With PBE, we obtain for orthorhombic NbAlB4 (No. 47) (+2.4% biaxial strain parallel to (100)) a calculated band gap Eg of 0.00 eV.
With PBE, we obtain for monoclinic Pt2GeSi (No. 11) a calculated band gap Eg of 0.00 eV.
Calculations on orthorhombic Mo2PtAg (No. 25) (ε_[010] = -3.6%, uniaxial) with revPBE yield a calculated band gap Eg of 0.00 eV.
Calculations on tetragonal perovskite BaTiO3 (+1% biaxial strain parallel to (110)) with PBE yield a calculated band gap Eg of 1.75 eV. When unstrained BaTiO3 (tetragonal, P4mm) is measured, the band gap is 3.3 eV.
With PBE, we obtain for NaBiS2 (C2/m) a calculated band gap Eg of 1.45 eV. Experiment gives NaBiS2 (alloy, Fm-3m) a band gap of 1.4 eV (nanostructure, optical absorption).
Calculations on cubic ScZr2Al (No. 225) with PBE yield a calculated band gap Eg of 0.00 eV.
Calculations on greenockite (CdS) (+1.6% biaxial strain parallel to (0001)) with HSE06 yield a calculated band gap Eg of 1.87 eV. In experiments on unstrained CdS (hexagonal (wurtzite), P63mc), the band gap is 2.44 eV (powder, UV-Vis diffuse reflectance).
With PBE, we obtain for tetragonal Sc2Ag2Sn (No. 127) a calculated band gap Eg of 0.00 eV.
With GW (G0W0 from PBE), we obtain for KNaO (F-43m) (at 15 GPa) a calculated band gap Eg of 4.24 eV.
Calculations on tetragonal Bi2O2Se (No. 139) (+0.8% biaxial strain parallel to (001)) with HSE06@PBE yield a calculated band gap Eg of 1.09 eV.
Calculations on LaCrGe3 (P63/mmc) (-1% biaxial strain in the (0001) plane) with LDA yield a calculated band gap Eg of 0.00 eV. In experiments on unstrained LaCrGe3 (hexagonal, P63/mmc), the band gap is 0 eV (metallic, no gap).
Calculations on ScGeSbTe4 (R3m) (+2% biaxial strain in the (0001) plane, other dimensions held) with r2SCAN+rVV10 yield a calculated band gap Eg of 0.20 eV.
Calculations on rhombohedral In2TeN (No. 166) with PBE yield a calculated band gap Eg of 0.00 eV.
Calculations on tetragonal NaAgCl2 (No. 123) (+2.4% biaxial strain parallel to (110)) with WC yield a calculated band gap Eg of 1.09 eV.
Calculations on monoclinic In4Al2N3Sb3 (No. 8) with PBE yield a calculated band gap Eg of 0.00 eV.
With HSE06, we obtain for rocksalt BaTe (No. 225) a calculated band gap Eg of 2.39 eV.
Calculations on Ag2CuSn (Pmm2) (+2% biaxial strain in the (001) plane) with LDA yield a calculated band gap Eg of 0.00 eV.
With PBE+D3(BJ), we obtain for Sn4S7Se (Cm) (+3% biaxial strain in the (100) plane, other dimensions held) a calculated band gap Eg of 0.93 eV.
Calculations on cementite-type Ni3C (ε_[001] = +2.4%, uniaxial) with r²SCAN yield a calculated band gap Eg of 0.00 eV.
With RPBE, we obtain for orthorhombic SnGe2O6 (No. 21) (constrained to the Ti2SnO6 lattice) a calculated band gap Eg of 1.29 eV.
With r2SCAN+rVV10+SOC, we obtain for trigonal In2Ge2O5 (No. 164) a calculated band gap Eg of 0.48 eV.
With LDA, we obtain for InCrBr3 (P21/c) (-1% biaxial strain in the (001) plane) a calculated band gap Eg of 0.15 eV.
With HSE06@PBE, we obtain for monoclinic Ga3AlO6 (No. 8) (-1% biaxial strain parallel to (001)) a calculated band gap Eg of 4.59 eV. In experiments on Al0.5Ga1.5O3 (alloy, monoclinic beta, C2/m), the band gap is 5.15 eV (film, XPS energy loss onset).
With PBE, we obtain for HfSi4C5 (I-4) a calculated band gap Eg of 1.80 eV.